{"compound": "B1 scandium nitride", "measured": "volume 11.46 Å³/atom (diffraction)", "method": "DFT (LDA)", "atomic volume [A^3/atom]": 10.9}
{"compound": "ordered W0.25Mo0.75N", "space_group": "P-6m2", "system": "(0001) plane strained biaxially by -1.5%", "method": "DFT-PBE", "atomic volume [A^3/atom]": 9.9}
{"compound": "LaNiSnH2", "space_group": "P6_3/mmc", "system": "-1.5% [0001] uniaxial strain", "method": "DFT-r2SCAN", "atomic volume [A^3/atom]": 14.7}
{"compound": "La2Mn2O3Se2", "space_group": "I4/mmm", "system": "spins alternating (101) planes", "method": "DFT-PBE", "atomic volume [A^3/atom]": 18.1}
{"compound": "SnZn3S4", "space_group": "P4/mmm", "method": "PET-OMat-S (machine-learned potential)", "atomic volume [A^3/atom]": 18.8}
{"compound": "1T-NbTe2", "space_group": "P-3m1", "measured": "NbTe2 (C2/m): volume 26.20 Å³/atom (diffraction)", "method": "DFT (LDA)", "atomic volume [A^3/atom]": 24.9}
{"compound": "Nd2O2Se", "space_group": "P-3m1", "measured": "volume 19.12 Å³/atom (diffraction)", "method": "PET-OMat-S (machine-learned potential)", "atomic volume [A^3/atom]": 19.7}
{"compound": "TiTa2Nb2N5", "space_group": "C2/m", "system": "(010) plane strained biaxially by +3%", "method": "SevenNet-0 (machine-learned potential)", "atomic volume [A^3/atom]": 11.3}
{"compound": "Ti4InAlC2", "space_group": "P-6m2", "method": "DFT-PBE", "atomic volume [A^3/atom]": 14.6}
{"compound": "TiNbGa2", "space_group": "Pmmm", "system": "(001) plane strained biaxially by -0.75%", "method": "SevenNet-l3i5 (machine-learned potential)", "atomic volume [A^3/atom]": 16.0}
{"compound": "Mg3Si", "space_group": "P6_3/m", "method": "DFT-PBEsol", "atomic volume [A^3/atom]": 20.0}
{"compound": "Co2PtAl4", "space_group": "Cm", "method": "DFT-PBEsol", "atomic volume [A^3/atom]": 13.0}
{"compound": "NiAgCu2", "space_group": "R3m", "method": "MACE-MPA-0 (machine-learned potential)", "atomic volume [A^3/atom]": 13.4}
{"compound": "Si7C", "space_group": "Amm2", "method": "Tersoff (force field)", "atomic volume [A^3/atom]": 17.0}
{"compound": "alpha-quartz silica", "space_group": "P3_121", "system": "at p = 20 GPa", "measured": "SiO2 (P3221) at ambient pressure: volume 12.56 Å³/atom (diffraction)", "method": "Vashishta (force field)", "atomic volume [A^3/atom]": 9.0}
{"compound": "ordered AlAs0.5Sb0.5", "space_group": "R3m", "system": "(10-10) plane strained biaxially by +0.8%", "method": "DFT (LDA)", "atomic volume [A^3/atom]": 25.6}
{"compound": "Cd6S3Se2Te", "space_group": "Cm", "method": "PET-OMat-S (machine-learned potential)", "atomic volume [A^3/atom]": 29.0}
{"compound": "SnSi4C2Ge3", "space_group": "Cm", "system": "(001) plane strained biaxially by -2%", "method": "DFT-PBEsol", "atomic volume [A^3/atom]": 16.9}
{"compound": "tetragonal hafnia", "system": "(001) plane strained biaxially by -1.6%", "measured": "unstrained HfO2 (P21/c): volume 11.53 Å³/atom (diffraction)", "method": "SevenNet-l3i5 (machine-learned potential)", "atomic volume [A^3/atom]": 11.0}
{"compound": "B2 CoFe", "space_group": "Pm-3m", "measured": "volume 11.66 Å³/atom (diffraction)", "method": "DFT-PBEsol", "atomic volume [A^3/atom]": 11.0}
{"compound": "AlGa3O6", "space_group": "Cm", "system": "+1.5% biaxial strain in the (001) plane", "method": "PET-MAD-S 1.6+D3(BJ) (machine-learned potential)", "atomic volume [A^3/atom]": 10.3}
{"compound": "clausthalite (lead selenide)", "measured": "volume 28.45 Å³/atom (120 K, diffraction)", "method": "DFT-PBE", "atomic volume [A^3/atom]": 29.9}
{"compound": "InSn", "space_group": "Pm-3m", "method": "PW91", "atomic volume [A^3/atom]": 27.8}
{"compound": "TaNbO5", "space_group": "P2_1/m", "method": "DFT-PBE", "atomic volume [A^3/atom]": 14.1}